First-principles data

B2 NiAl, under 8 GPa by PBE+D2 → volume per atom 11.2 Å^3/atom [lab value: NiAl (Pm-3m) at ambient pressure: volume 11.96 Å³/atom (diffraction)]
wurtzite GaN (space group P6<sub>3</sub>mc) by PET-OMAD-S+D3(BJ) (machine-learned potential) → volume per atom 11.2 Å^3/atom [lab value: volume 11.52 Å³/atom (diffraction)]
Be<sub>12</sub>Pt (space group I4/mmm), +2.25% [001] uniaxial strain by CHGNet 0.3.0 (machine-learned potential) (remark: without LO-TO splitting) → highest phonon wavenumber at q = 0 (without LO–TO splitting) 635 cm⁻¹
rutile (TiO<sub>2</sub>) by PBEsol → theoretical VBM–CBM gap 1.88 eV [lab value: band gap 3.0 eV (rutile, direct)]
BAl3As4 (space group Amm2) by HSE06@PBE → theoretical VBM–CBM gap 1.19 eV
AlPSe<sub>4</sub> (space group I222) by r2SCAN → average electron effective mass 0.73 m_0
SiO<sub>2</sub> (space group C2/c), (010) in-plane biaxial strain of +1.6% by HSE06 → theoretical direct band gap 7.219 eV [lab value: unstrained SiO2 (P42/mnm): optical gap 8.75 eV (single crystal, 290 K, optical absorption threshold)]
ScPt<sub>3</sub> (space group Pm-3m), constrained to the ScGa<sub>3</sub> lattice by PBE → average nearest-neighbour interatomic distance 2.914 Å, mean distance d<sub>avg</sub> of the 12 nearest atoms from the Pt site 2.914 Å
Nb3Cr3Ga2 (space group Pmm2) by r2SCAN (remark: doubtful: it includes the strain energy of another functional's geometry) → heat of formation 0.05 eV per atom
Cd<sub>3</sub>S<sub>2</sub>Se (space group R3) by r2SCAN → calculated density 5.002 g/cc, average nearest-neighbour interatomic distance 2.565 Å, lattice parameter a 7.317 Å, lattice parameter c 20.64 Å, mean distance d<sub>avg</sub> of the 4 nearest atoms from the Cd site 2.586 Å
ordered Cd<sub>0.375</sub>Zn<sub>0.625</sub> (space group Pmm2), under 12 GPa by PBEsol → average DOS within approximately ±0.2 eV of the Fermi level 0.224 states/eV per atom
PbSi<sub>3</sub>C<sub>2</sub>Ge<sub>2</sub> (space group Cm) by LAK → average DOS within approximately ±0.2 eV of the Fermi level 0.265 states/eV per atom
Sr<sub>2</sub>ScTaO<sub>6</sub> (space group Pmm2) by SevenNet-l3i5 (machine-learned potential) (remark: without LO-TO splitting) → highest phonon wavenumber at q = 0 (without LO–TO splitting) 769 cm⁻¹
GeSn<sub>2</sub>N<sub>4</sub> (space group P2<sub>1</sub>/m) by GLLB-SC → theoretical VBM–CBM gap 1.76 eV
Mg<sub>2</sub>Zn<sub>3</sub>Cd<sub>3</sub>O<sub>8</sub> (space group Pm) by LDA (remark: doubtful: it includes the strain energy of another functional's geometry) → heat of formation -1.81 eV per atom
monoclinic Ge4SSeTe2 (space group No. 6) by rev-vdW-DF2 → average electron effective mass 0.22 m_0
AlB<sub>4</sub>N<sub>4</sub>P (space group R3m) by MACE-MPA-0 (machine-learned potential) → frequency of the lowest Γ-point optical mode (negative values denote imaginary frequencies) 138.6 cm⁻¹
ordered W<sub>0.5</sub>Mo<sub>0.5</sub>O<sub>3</sub> (space group P4mm) by PBEsol → volume per atom 13.9 Å^3/atom
Ag4AsF (space group R-3m) by MACE-MPA-0 (machine-learned potential) → volume per atom 17.7 Å^3/atom
ordered MnSe<sub>0.5</sub>Te<sub>0.5</sub> (space group P-6m2) by SCAN → theoretical VBM–CBM gap 0.59 eV [lab value: MnSe0.5Te0.5 (alloy, P63mc): band gap 2.7 eV (film, UV-visible optical transmission)]
rhodochrosite (MnCO3) by PBEsol → calculated density 3.816 g/cc, average nearest-neighbour interatomic distance 1.469 Å, lattice parameter a 4.750 Å, lattice parameter c 15.36 Å, mean distance d<sub>avg</sub> of the 6 nearest atoms from the Mn site 2.164 Å [lab value: density 3.7 g/cm³ (rhodochrosite, at STP), a = 4.768, c = 15.635 Å (rhodochrosite, single crystal, X-ray diffraction)]
Ge<sub>2</sub>HfSnO<sub>6</sub> (space group P4/mmm) by PBEsol → volume per atom 13.2 Å^3/atom
Ag<sub>3</sub>PS<sub>4</sub> (space group Pmn2<sub>1</sub>) by PBEsol → average electron effective mass 0.19 m_0
wurtzite BP by WC (remark: without LO-TO splitting) → highest phonon wavenumber at q = 0 (without LO–TO splitting) 820 cm⁻¹ [lab value: BP (zinc blende, F-43m): highest zone-centre phonon 794 cm⁻¹ (300 K, Raman scattering)]